{"formula": "Ga6AlP4As3", "sg": "Imm2", "case": "Sn substituting for Ga (site 6 of 6), 1 in 12", "xc": "PBEsol", "theoretical largest eigenvalue gap in the neighborhood of the Fermi level [eV]": 0.809, "theoretical energy separation between the highest filled and lowest empty states [eV]": 0.000}
{"formula": "Fr2CdSe2", "sg": "Ibam, orthorhombic", "case": "substitutional Hg on the Cd site (Hg_Cd), 1/6 substitution", "xc": "HSE06", "theoretical largest eigenvalue gap in the neighborhood of the Fermi level [eV]": 2.307, "theoretical energy separation between the highest filled and lowest empty states [eV]": 2.307}
{"formula": "SnPt2Se6", "case": "sheet", "xc": "HSE12s", "theoretical largest eigenvalue gap in the neighborhood of the Fermi level [eV]": 2.183, "theoretical energy separation between the highest filled and lowest empty states [eV]": 2.183}
{"formula": "In2TiF6", "sg": "C2/m, monoclinic", "case": "substitutional O on the F site (O_F) (site 1 of 2), 1/18 substitution", "xc": "PBEsol", "theoretical largest eigenvalue gap in the neighborhood of the Fermi level [eV]": 0.759, "theoretical energy separation between the highest filled and lowest empty states [eV]": 0.124}
{"formula": "SiO2", "sg": "Cc, monoclinic", "case": "substitutional Sb on the Si site (Sb_Si) (site 2 of 2), 1/12 substitution", "experiment": "undoped SiO2 (amorphous, fused silica): band gap 8.9 eV", "xc": "HISS", "theoretical largest eigenvalue gap in the neighborhood of the Fermi level [eV]": 3.082, "theoretical energy separation between the highest filled and lowest empty states [eV]": 2.783, "total magnetization of the cell [μB]": 1, "maximum site-projected spin moment [μB]": 0.194}
{"formula": "Ge7S3Se4", "sg": "Cm, monoclinic", "case": "neutral Se on the S site (Se_S) (site 1 of 3), 42-atom supercell", "xc": "HSE06", "theoretical largest eigenvalue gap in the neighborhood of the Fermi level [eV]": 0.409, "theoretical energy separation between the highest filled and lowest empty states [eV]": 0.409}
{"formula": "BaNiO3", "sg": "P6_3mc, hexagonal", "case": "substitutional Hf on the Ni site (Hf_Ni), 1/6 substitution", "xc": "M06-SX", "theoretical largest eigenvalue gap in the neighborhood of the Fermi level [eV]": 3.636, "theoretical energy separation between the highest filled and lowest empty states [eV]": 3.636}
{"formula": "Mo4S7Te", "sg": "Cm, monoclinic", "case": "neutral Mo vacancy (V_Mo) (site 2 of 4), 24-atom supercell", "xc": "rVV10", "theoretical largest eigenvalue gap in the neighborhood of the Fermi level [eV]": 0.341, "theoretical energy separation between the highest filled and lowest empty states [eV]": 0.341}
{"formula": "Ga3Al3P4As2", "sg": "P-4m2, tetragonal", "xc": "HSE03", "theoretical largest eigenvalue gap in the neighborhood of the Fermi level [eV]": 1.929, "theoretical energy separation between the highest filled and lowest empty states [eV]": 1.929}
{"formula": "ferroelectric LiTaO3", "sg": "R3c, rhombohedral", "case": "substitutional Se on the O site (Se_O), 1/24 substitution", "experiment": "undoped LiTaO3 (R3c): band gap 4.53 eV (powder, diffuse reflectance)", "xc": "HSE06", "theoretical largest eigenvalue gap in the neighborhood of the Fermi level [eV]": 3.061, "theoretical energy separation between the highest filled and lowest empty states [eV]": 3.061}
{"formula": "Cs2AgF5", "sg": "P4/mmm", "xc": "r²SCAN0", "remark": "doubtful: the cells may be in different spin or electronic states, so their differences needn't come from the stated change", "theoretical largest eigenvalue gap in the neighborhood of the Fermi level [eV]": 4.000}
{"formula": "SrGa2Se2Te2", "sg": "Cccm", "case": "Sb substituting for Se, 1 in 8", "xc": "TPSSh", "theoretical largest eigenvalue gap in the neighborhood of the Fermi level [eV]": 0.902, "theoretical energy separation between the highest filled and lowest empty states [eV]": 0.902, "total magnetization of the cell [μB]": 1, "maximum site-projected spin moment [μB]": 0.447}
{"formula": "W5S7Se3", "case": "2D sheet", "xc": "HSE06", "theoretical largest eigenvalue gap in the neighborhood of the Fermi level [eV]": 2.338, "theoretical energy separation between the highest filled and lowest empty states [eV]": 2.338}
{"formula": "Cd2Zn3S2Se3", "sg": "Imm2, orthorhombic", "case": "substitutional Sb on the Zn site (Sb_Zn) (next to 2 S and 2 Se), 1/9 substitution", "xc": "M06-2X", "remark": "doubtful", "theoretical largest eigenvalue gap in the neighborhood of the Fermi level [eV]": 2.411}
{"formula": "Cd3ZnSe4", "sg": "Pmm2, orthorhombic", "case": "substitutional Mg on the Zn site (Mg_Zn), 1/4 substitution", "xc": "r2SCAN", "theoretical largest eigenvalue gap in the neighborhood of the Fermi level [eV]": 1.237, "theoretical energy separation between the highest filled and lowest empty states [eV]": 1.237}
{"formula": "InAlPAs", "sg": "I2_12_12_1, orthorhombic", "case": "substitutional Sb on the As site (Sb_As), 1/10 substitution", "xc": "HSE06", "theoretical largest eigenvalue gap in the neighborhood of the Fermi level [eV]": 1.880, "theoretical energy separation between the highest filled and lowest empty states [eV]": 1.880}
{"formula": "Ag2CdSnSSe3", "sg": "Cm, monoclinic", "case": "substitutional Te on the Se site (Te_Se) (site 2 of 2), 1/12 substitution", "xc": "HISS+SOC", "remark": "doubtful", "theoretical largest eigenvalue gap in the neighborhood of the Fermi level [eV]": 1.023}
{"formula": "MgZn3STe3", "sg": "Pm", "xc": "PBEsol", "theoretical largest eigenvalue gap in the neighborhood of the Fermi level [eV]": 0.537, "theoretical energy separation between the highest filled and lowest empty states [eV]": 0.537}
{"formula": "Zr2S3Se", "sg": "C2/m, monoclinic", "xc": "HSE06+D3(BJ)", "theoretical largest eigenvalue gap in the neighborhood of the Fermi level [eV]": 1.072, "theoretical energy separation between the highest filled and lowest empty states [eV]": 1.072}
{"formula": "SbBrCl3", "sg": "P1, triclinic", "xc": "HSE06+D3(BJ)", "remark": "doubtful", "theoretical largest eigenvalue gap in the neighborhood of the Fermi level [eV]": 2.344}
{"formula": "tetragonal WO3", "sg": "P4/ncc", "case": "Rh substituting for W, 1 in 8", "experiment": "undoped WO3 (phase not stated): band gap 2.6 eV (direct)", "xc": "HSE06", "theoretical largest eigenvalue gap in the neighborhood of the Fermi level [eV]": 0.214, "theoretical energy separation between the highest filled and lowest empty states [eV]": 0.190, "total magnetization of the cell [μB]": 3, "maximum site-projected spin moment [μB]": 1.058}
{"formula": "CdC4N2H4Cl2", "sg": "C2/m, monoclinic", "xc": "evGW0@PBEsol", "theoretical largest eigenvalue gap in the neighborhood of the Fermi level [eV]": 5.391, "theoretical energy separation between the highest filled and lowest empty states [eV]": 5.391}
{"formula": "FeSi-type RuSi", "sg": "P213", "case": "Sc substituting for Ru, 1 in 16", "experiment": "undoped RuSi (P213): band gap 0.26 eV (electrical transport)", "xc": "HSE06", "theoretical largest eigenvalue gap in the neighborhood of the Fermi level [eV]": 0.488, "theoretical energy separation between the highest filled and lowest empty states [eV]": 0.000}
{"formula": "RbAgC2", "sg": "P4/mmm, tetragonal", "case": "substitutional N on the C site (N_C), 1/16 substitution", "xc": "r2SCAN", "theoretical largest eigenvalue gap in the neighborhood of the Fermi level [eV]": 2.523, "theoretical energy separation between the highest filled and lowest empty states [eV]": 0.000}